{"formula": "Cs2IBr", "sg": "Fm-3m", "xc": "r²SCAN", "remark": "without LO-TO splitting", "maximum zone-center phonon frequency (no LO-TO splitting) [cm^-1]": 70}
{"formula": "Si3Sn", "sg": "#115", "case": "biaxial ε∥ = +0.8%, (001) plane", "xc": "MACE-MPA-0 (machine-learned potential)", "remark": "without LO-TO splitting", "maximum zone-center phonon frequency (no LO-TO splitting) [cm^-1]": 392}
{"formula": "KLaTi2O6", "sg": "Amm2", "case": "-1% uniaxial strain along [001]", "xc": "GGA-PBE", "remark": "without LO-TO splitting", "maximum zone-center phonon frequency (no LO-TO splitting) [cm^-1]": 704}
{"formula": "AlB2N3", "sg": "#194", "case": "1.5 GPa", "xc": "PBE+D3(BJ)", "remark": "without LO-TO splitting", "maximum zone-center phonon frequency (no LO-TO splitting) [cm^-1]": 1428}
{"formula": "PbI2", "case": "atomically thin sheet, in-plane strain: -1%, biaxial", "xc": "TPSS", "remark": "without LO-TO splitting", "maximum zone-center phonon frequency (no LO-TO splitting) [cm^-1]": 121}
{"formula": "InGaPAs", "sg": "P-4m2", "case": "-3.6% biaxial strain in the (110) plane, other dimensions held", "xc": "PET-OMat-S (machine-learned potential)", "remark": "without LO-TO splitting", "maximum zone-center phonon frequency (no LO-TO splitting) [cm^-1]": 354}
{"formula": "TaP", "sg": "#225", "xc": "optB88-vdW", "remark": "without LO-TO splitting", "maximum zone-center phonon frequency (no LO-TO splitting) [cm^-1]": 254, "observed": "TaP (I41md): highest zone-centre phonon 411 cm⁻¹ (single crystal, Raman at room temperature)"}
{"formula": "Tl3TaSe4", "sg": "#217", "xc": "GGA-PBE", "remark": "without LO-TO splitting", "maximum zone-center phonon frequency (no LO-TO splitting) [cm^-1]": 265}
{"formula": "scheelite-type CaSeO4", "case": "lattice fixed to that of CaMoO4", "xc": "r²SCAN", "remark": "without LO-TO splitting", "maximum zone-center phonon frequency (no LO-TO splitting) [cm^-1]": 840}
{"formula": "Al2CS", "sg": "#160", "case": "uniaxial strain ε = -1% along [1-100]", "xc": "GGA-PBE", "remark": "without LO-TO splitting", "maximum zone-center phonon frequency (no LO-TO splitting) [cm^-1]": 720}
{"formula": "MgPtZn", "sg": "#74", "xc": "SevenNet-l3i5 (machine-learned potential)", "remark": "without LO-TO splitting", "maximum zone-center phonon frequency (no LO-TO splitting) [cm^-1]": 291}
{"formula": "Ta2Br", "sg": "#12", "xc": "PET-MAD-S 1.6 (machine-learned potential)", "remark": "without LO-TO splitting", "maximum zone-center phonon frequency (no LO-TO splitting) [cm^-1]": 197}